DFT results

| Compound | Space group | System | Method | Result | observed |
|---|---|---|---|---|---|
| GaAl6BN8 | F-43m, cubic | under an applied pressure of 4.5 GPa | HSE06+BSE | RI at 589 nm (incl. excitons) 2.220 | - |
| beryllium magnesium selenide (Be2Mg3Se5) | R3m, rhombohedral | - | PBEsol | ε(0) 8.1 | - |
| silver indium gallium sulfide (Ag3In2GaS6) | C2/m, monoclinic | - | r²SCAN | crystal density 4.955 g/cm³; average nearest-neighbor distance 2.405 Å; lattice parameter a 6.503 Å; lattice constant b 11.33 Å; lattice constant c 7.787 Å; angle between the a and c axes of the conventional cell 107.7 ° | - |
| Be2PN3 | Cmc2_1, orthorhombic | - | LDA | electron effective mass m* 0.56 m_e | - |
| HfGe5N8 | F-43m, cubic | - | PBEsol | vL (polycrystal) 7.151 km/s; vt (polycrystal) 3.939 km/s; elastic-constant Debye temperature TD 595.5 K | - |
| fcc iridium | - | +0.8% strain applied along the [110] axis | rMS-RPBEl | cell volume per atom 14.0 Å³ per atom | unstrained Ir (Fm-3m): volume 14.15 Å³/atom (diffraction) |
| titanium chromium tin oxide (TiCrSn2O8) | Immm, orthorhombic | - | PBEsol+DMFT | max. long-lived d moment (PM state) 2.003 μ_B; largest instantaneous d-electron local moment 2.327 μ_B | - |
| yttrium zirconium oxide (Y2ZrO5) | Cmc2_1, orthorhombic | in the Bi2ZrO5 lattice | HSE06 | calculated Eg^dir 4.794 eV | - |